Simulation summary

Q: What does rigid-ion Morse (force field) give for Sr2TiZrO6 (space group C2/m) (remark: without LO-TO splitting)?
A: The highest-frequency Γ mode without LO–TO splitting is 914 cm^-1.

Task: estimate the r2SCAN meta-GGA result for TlIn₂RbSe₄ (space group P6̄m2, No. 187) (biaxial ε∥ = -1%, (101̄0) plane) (remark: without LO-TO splitting).
Answer: highest-frequency Γ mode without LO–TO splitting 208 cm^-1

Task: estimate the r2SCAN meta-GGA result for BiZr₂Sb (space group R3m, No. 160) (uniaxially strained by -0.75% along [0001]) (remark: without LO-TO splitting).
Answer: highest-frequency Γ mode without LO–TO splitting 214 cm^-1

Experiment gives unstrained ZrO2 (tetragonal, P42/nmc) a highest zone-centre phonon of 648 cm⁻¹ (powder, Raman spectroscopy).
Task: estimate the r2SCAN meta-GGA result for t-zirconium(IV) oxide (biaxial ε∥ = -2%, (100) plane) (remark: without LO-TO splitting).
Answer: highest-frequency Γ mode without LO–TO splitting 678 cm^-1

Q: What does r2SCAN meta-GGA give for ZnPbCs₂F₆ (space group Fm3̄m, No. 225) (remark: without LO-TO splitting)?
A: The highest-frequency Γ mode without LO–TO splitting is 455 cm^-1.

Q: What does DFT (PBEsol) give for Cd2AlNO2 (space group Cmc21) (remark: without LO-TO splitting)?
A: The highest-frequency Γ mode without LO–TO splitting is 771 cm^-1.

Task: estimate the DFT (PBEsol) result for Al₃InP₃As (space group Pmm2, No. 25) ((001)-plane biaxial strain: +1.5%, cell clamped out of plane) (remark: without LO-TO splitting).
Answer: highest-frequency Γ mode without LO–TO splitting 423 cm^-1

Task: estimate the MACE-MPA-0 (machine-learned potential) result for HfCoGe (space group P4/nmm) (remark: without LO-TO splitting).
Answer: highest-frequency Γ mode without LO–TO splitting 252 cm^-1